First-principles data

HfZr3O8 (space group P-4m2, #115); SevenNet-l3i5 (machine-learned potential); formation energy -3.35 eV per atom
CsYHf2O6 (space group P4/mmm); DFT (PBE); formation energy -3.12 eV per atom
lithium hydrosulfide (space group Pmc2_1, #26); SevenNet-0 (machine-learned potential); formation energy -0.79 eV per atom [measured: LiHS (phase not stated): formation enthalpy = -254.4 kJ/mol, or -0.8789 eV/atom]
MoHfN2 (space group Pmm2, #25); SevenNet-0 (machine-learned potential); formation energy -0.97 eV per atom
VNbTa2O10 (space group Pm, #6); DFT (r2SCAN); formation energy -2.89 eV per atom
TaWS4 (space group P-3m1, #164); DFT (r2SCAN) (remark: doubtful: it includes the strain energy of another functional's geometry); formation energy -1.02 eV per atom
In2PSb (space group P-4m2, #115); DFT (PBE); formation energy -0.13 eV per atom
MoW (space group Cmmm, #65); r2SCAN+SOC (remark: doubtful: it includes the strain energy of another functional's geometry); formation energy 0.01 eV per atom
Hf2PbBaO6 (space group P4/mmm, #123); SCAN (remark: doubtful: it includes the strain energy of another functional's geometry); formation energy -3.26 eV per atom
BiNaO2 (space group P6_3/mmc, #194); DFT (r2SCAN) (remark: doubtful: it includes the strain energy of another functional's geometry); formation energy -1.19 eV per atom
Zn3CdO4 (space group I-42m, #121); DFT (PBEsol); formation energy -1.35 eV per atom
Cd5PbS2Se4 (space group Cm, #8); DFT (PBE) (remark: doubtful: it includes the strain energy of another functional's geometry); formation energy -0.57 eV per atom
NiHfSi2 (space group Pmma, #51); SevenNet-l3i5 (machine-learned potential); formation energy -0.55 eV per atom
GeSc2Te4 (space group I-4m2); DFT (PBEsol); formation energy -0.82 eV per atom
ThMnSe3 (space group Cmcm); DFT (PBEsol) (remark: not the ground state); formation energy -1.17 eV per atom
HfSc2CaO6 (space group P4/mmm, #123); PW91 (remark: doubtful: it includes the strain energy of another functional's geometry); formation energy -2.84 eV per atom
InGa3P4 (space group P3m1, #156); DFT (r2SCAN); formation energy -0.45 eV per atom
CsCl-type ZnLa (space group Pm-3m, #221); DFT (PBEsol); formation energy -0.28 eV per atom [measured: formation enthalpy = -59.99 kJ/mol (powder, 298 K, solution calorimetry in liquid tin)]
Hf2ZrTiO8 (space group I-42m); SevenNet-0 (machine-learned potential); formation energy -3.38 eV per atom
Si3C2Sn (space group P3m1); r2SCAN+rVV10 (remark: doubtful: it includes the strain energy of another functional's geometry); formation energy 0.16 eV per atom
HfSiCSn (space group P3m1); DFT (PBE); formation energy 0.37 eV per atom
Al2TeSe (space group P6_3mc, #186); rev-vdW-DF2; formation energy -0.53 eV per atom
Bi2Mg4O9 (space group P-3c1, #165); DFT (PBEsol) (remark: doubtful: it includes the strain energy of another functional's geometry); formation energy -1.95 eV per atom
K3TaNb2O9 (space group Cmmm); DFT (PBE) (remark: doubtful: it includes the strain energy of another functional's geometry); formation energy -2.62 eV per atom